crystal	space group	case	method	remark	highest zone-center phonon [cm-1]	experiment
PbSi11	P3m1	-	DFT (PBEsol)	without LO-TO splitting	488	-
calcium palladium arsenide CaPd2As2	I4/mmm, #139	ε_biax = -4.5% in the (001) plane, all other strains zero	DFT (PBEsol)	without LO-TO splitting	308	-
indium aluminum nitride InAlN2	P3m1, #156	-	DFT (PBEsol)	without LO-TO splitting	707	-
PtCoPd6 intermetallic	R-3m, #166	-	PET-OMat-S (machine-learned potential)	without LO-TO splitting	195	-
PbI2	-	sheet, +2% biaxial strain in its plane	PBE+D3(BJ)	without LO-TO splitting	120	-
GaAl2BN4	Pmm2, #25	-	DFT (PBEsol)	without LO-TO splitting	964	-
Fe3CoNi8 intermetallic	P2/m, #10	-	EAM (force field)	without LO-TO splitting	311	-
Y2CH2	I-4m2, #119	-	PET-OMAD-S (machine-learned potential)	without LO-TO splitting	1456	-
lanthanum ruthenium arsenide LaRu2As2	I4/mmm, #139	-	DFT (PBE)	without LO-TO splitting	267	-
cadmium manganese telluride CdMnTe2	P3m1, #156	-	DFT (PBE)	not the ground state; without LO-TO splitting	176	-
titanium zirconium oxide TiZrO4	Cmmm, #65	using the HfZrO4 cell parameters	SevenNet-l3i5 (machine-learned potential)	without LO-TO splitting	670	unstrained TiZrO4 (zirconium titanate, Zr/Ti disordered, Pbcn): highest zone-centre phonon 790 cm⁻¹ (powder, Raman spectroscopy)
zirconium sulfide ZrS2	-	2D slab, uniaxial ε = +0.75% along the shortest lattice translation	WC	without LO-TO splitting	340	-